Simulation summary

LiPbCl3 [Cmcm] was studied in r2SCAN meta-GGA, where its volume equals 22.6 Å³/atom.
Within the RPA on formation and cohesion (on r2SCAN's orbitals), Na2NiSe2 [Cmc21] is found to have a cohesive energy by the RPA of 3.10 eV per atom and a formation energy by the RPA of -0.90 eV per atom.
Within r2SCAN+rVV10, AlSiCN [P3m1] is found to have a shear modulus of 157 GPa and a Young's modulus of 380 GPa.
Si-I was studied in diffusion Monte Carlo on cohesion (with LDA's fixed nodes), where its cohesive energy by diffusion Monte Carlo equals 4.644 eV per atom. Measurements on it find a cohesive energy of 4.63 eV per atom (experimental).
Nd2MgZnAs2O2 [P-4m2] was studied in r2SCAN+rVV10, where its shear modulus equals 45 GPa and its Young's modulus equals 113 GPa.
PrRuGe [P4/nmm] was studied in r2SCAN meta-GGA (remark: 4f moments left out), where its net moment equals 0.00 μB/atom.
Within r2SCAN meta-GGA, Cu3Cr4Te8 [Imm2] is found to have a shear modulus of 27 GPa and a Young's modulus of 71 GPa.
Within AFQMC on cohesion (with the RPA's size correction), BaZnOS [Cmcm] is found to have a cohesive energy by AFQMC of 4.328 eV per atom and a share of the cohesive energy that comes from correlation of 37 %.
Within HSE06 hybrid DFT, Cd5Te4Se [P3m1] is found to have a calculated least direct gap of 1.17 eV. As measured, Cd5Te4Se (alloy, F-43m) has a band gap of 1.43 eV (photoluminescence).
LiAuS [Fddd] was studied in HSE06 hybrid DFT, where its calculated band gap equals 2.23 eV.
Within HSE06 hybrid DFT, KMnO4 [P2_1/c] is found to have a calculated least direct gap of 3.27 eV.
Within r2SCAN meta-GGA, FeGaAl [P4/nmm] is found to have a largest atomic moment of 1.39 μB, a magnetisation of 0.00 T, a size of the spin polarisation at Fermi level of 0.00 % and a lead of parallel spins over the best other order of -146 meV per magnetic atom.